Calculated properties

Crystal  Symmetry  System  Theory  Remark  Result  experimental value
Nd2InNbO7  Imma  -  r²SCAN+rVV10  -  density 6.76 g/cm^3; decomposition energy (negative if stable) 21 meV/atom  -
Ag2Al2Te3Se  C2  -  r²SCAN+rVV10  -  heat of formation -0.47 eV/atom  -
orthorhombic Hf3O8Sn  Immm, no. 71  -  r²SCAN+rVV10  -  heat of formation -3.33 eV/atom  -
pyrite-type RhSe2(110) slab  -  -  r²SCAN  -  work function Φ 5.17 eV  -
orthorhombic CuMgO2  Cmme, no. 67  -  r²SCAN+U  -  calculated smallest direct band-gap energy Eg,dir 1.43 eV  -
B2 MgTl  -  -  r²SCAN  -  density 7.93 g/cm^3; decomposition energy (negative if stable) 12 meV/atom; cohesive energy of the solid 1.93 eV/atom; D(EF) 0.34 per eV per atom  -
Mg4ZnO5  C2/m  -  BSE on r²SCAN  -  X-ray linear dichroism (XLD) at the oxygen K edge 1.22 Mb; BSE depth of the lowest-energy O K-edge XAS peak below the CBM -3.3 eV  -
half-Heusler FeSbTa  F-43m, no. 216  -  AMSET without the carriers' screening of phonons (r²SCAN's bands fitted to HSE06's, with spin-orbit coupling)  -  hole mobility at 600 K (AMSET) 23 cm² V⁻¹ s⁻¹; peak thermoelectric power factor (PF) for holes calculated with AMSET at 600 K 82.6 μW/(cm K²); S (AMSET, p = 10¹⁹ cm⁻³, T = 600 K) 540 μV/K; peak p-type ZT at 600 K with an assumed lattice thermal conductivity 1.88; hole drift mobility along the second-best axis at T = 600 K from AMSET 23 cm² V⁻¹ s⁻¹; polar optical phonon scattering rate of holes in the pure crystal at 600 K 70.9 per ps  -
greenockite (CdS)  -  -  AMSET without the carriers' screening of phonons (r²SCAN's bands fitted to HSE06's, with spin-orbit coupling)  -  hole mobility at 600 K (AMSET) 5 cm² V⁻¹ s⁻¹; peak thermoelectric power factor (PF) for holes calculated with AMSET at 600 K 12.1 μW/(cm K²); S (AMSET, p = 10¹⁹ cm⁻³, T = 600 K) 479 μV/K; peak p-type ZT at 600 K with an assumed lattice thermal conductivity 0.45; hole drift mobility along the second-best axis at T = 600 K from AMSET 6 cm² V⁻¹ s⁻¹; polar optical phonon scattering rate of holes in the pure crystal at 600 K 245.9 per ps  -
hexagonal AlC3Hf4  P63/mmc, no. 194  -  r²SCAN  -  heat of formation -0.95 eV/atom  -
orthorhombic GaInP2S8  P222, no. 16  -  r²SCAN+rVV10  -  density 2.58 g/cm^3; decomposition energy (negative if stable) 80 meV/atom; cohesive energy of the solid 3.54 eV/atom  -
orthorhombic Pd5RbSb3  Cmcm, no. 63  -  r²SCAN  -  density 8.32 g/cm^3; decomposition energy (negative if stable) -3 meV/atom; cohesive energy of the solid 3.71 eV/atom; D(EF) 0.38 per eV per atom  -
pyrochlore Cd2O7Sb2  -  -  HSE  -  total magnetic moment per atom 0.00 μ_B/atom  -
tetragonal BCaPt3  P4mm, no. 99  -  r²SCAN  -  calculated energy band gap 0.00 eV  -
trigonal Al3Mn4Ti2  P-3m1, no. 164  -  r²SCAN  -  modulus of rigidity 67 GPa; Young's modulus (Y) 162 GPa  -
CrB-type SiSr  Cmcm, no. 63  -  r²SCAN  -  total magnetic moment per atom 0.00 μ_B/atom  -
monoclinic O5Ti2V  C2/c, no. 15  -  Slack's formula on r²SCAN+U's elastic constants  -  Slack-model lattice thermal conductivity κL at 300 K 9.3 W/mK  -
cubic CdPb7  Fm-3m, no. 225  -  r²SCAN  -  mean atomic volume 30.2 Å³/atom  -
Ca2MnSnO6  P21/c  (012) surface  r²SCAN+U  -  specific surface energy 1.61 J m-2  -
tetragonal Cu2S(101) slab  -  -  r²SCAN  may be polar  specific surface energy 0.49 J m-2  -
tetragonal IrLa2Mn3Si4  P-4m2, no. 115  -  r²SCAN  -  B0 102 GPa  -
hexagonal Gd6NiTe2  P-62m, no. 189  -  r²SCAN  -  B0 57 GPa  -
tetragonal Bi2MgSn  I-42d, no. 122  -  Meep, on r²SCAN+rVV10  -  dense-line contrast of the mask 93.0 %; mask-induced best-focus difference between two pitches 15.4 nm  -
sulvanite-type Cu3NbTe4  -  temperature: 300  HSE  -  κL,c (300 K, BTE, HSE06) 4.35 W/mK  -
orthorhombic BaCdO2  Pnma, no. 62  -  r²SCANh  -  total magnetic moment per atom 0.00 μ_B/atom  -
monoclinic AsP3Si2Zn2  C2, no. 5  -  r²SCAN  -  r2SCAN Boltzmann-transport lattice thermal conductivity κl along the best-conducting direction at 300 K 25.03 W/mK  -
monoclinic Zn(IO3)2·H2O(001) slab  P21/c, no. 14  -  r²SCAN  perhaps lowered by a distortion  specific surface energy 0.35 J m-2  -
simple cubic P  -  -  r²SCAN+rVV10  -  mean atomic volume 14.4 Å³/atom  P (Cmce): volume = 19.03 Å³/atom (293 K, diffraction)
cubic AsSc4Se3  Pm-3m, no. 221  -  r²SCAN  -  total magnetic moment per atom 0.00 μ_B/atom  -
triclinic O13SrTi6  P-1, no. 2  -  r²SCANh  -  mean atomic volume 11.2 Å³/atom  -
calcium-ferrite-type CaCo2O4  -  -  r²SCAN  -  B0 217 GPa  -
rhombohedral C2SSc4  R-3m, no. 166  -  r²SCAN  the magnetic order is undecided  total magnetic moment per atom 0.05 μ_B/atom  -